DFT results

B2 KBr by DFT (PBEsol) (remark: doubtful) → volume 30.4 Å3/atom; vs lab value: KBr (Fm-3m): volume = 35.94 Å³/atom (diffraction)
CdNiTe₂ [R3̄m, rhombohedral] by vdW-DF → formation energy -0.07 eV atom⁻¹
Si-II by revPBE (remark: doubtful: it includes the strain energy of another functional's geometry) → E − E(diamond structure) 315.1 meV/atom
InGa₂As₃ [I4̄m2, tetragonal] by DFT (PBEsol) → formation energy -0.25 eV atom⁻¹
TaWMo2Se8 [Cm] by PBE+D3(BJ) → formation energy -0.67 eV atom⁻¹
TaVMoSi₆ [P2, monoclinic], at 3 gigapascals by DFT (PBE) → maximum first-shell V–neighbour separation r_max 2.764 angstrom, volume strain εV -1.556 %
Ti₄In₂CN [P3̄m1, trigonal] by MACE-MPA-0 (machine-learned potential) (remark: without LO-TO splitting) → highest Γ-point phonon frequency 529 cm^-1
GeSi5N8 [Pm], -1.6% uniaxial strain along [100] by CHGNet 0.3.0 (machine-learned potential) → E(ε) − E(0) 1.760 meV/atom, tension-positive uniaxial stress -3.139 GPa
A15 Mo₃Ga [Pm3̄n, cubic] by DFT (PBEsol) → volume 14.9 Å3/atom; vs lab value: volume = 15.05 Å³/atom (2 K, diffraction)
TiW2NbSi4 [Pmm2] by PET-OMat-S (machine-learned potential) → lowest zone-center optical phonon frequency (negative if imaginary) 76.81 cm^-1
Hf₂TiGeO₈ [P2, monoclinic], +0.75% axial strain in the [001] direction by DFT (PBEsol) → E(ε) − E(0) 0.207 meV/atom, tension-positive uniaxial stress 0.817 GPa
cubic Laves phase LaIr₂, ε_biax = -4.5% in the (001) plane by DFT (PBE) → mass per unit volume 15.61 g/cm^3, mean NN distance 2.772 angstrom, shortest Ir–X distance (X in the first shell) 2.612 angstrom, maximum first-shell Ir–neighbour separation r_max 2.752 angstrom, perpendicular strain ε⊥ along the (001) normal 5.515 %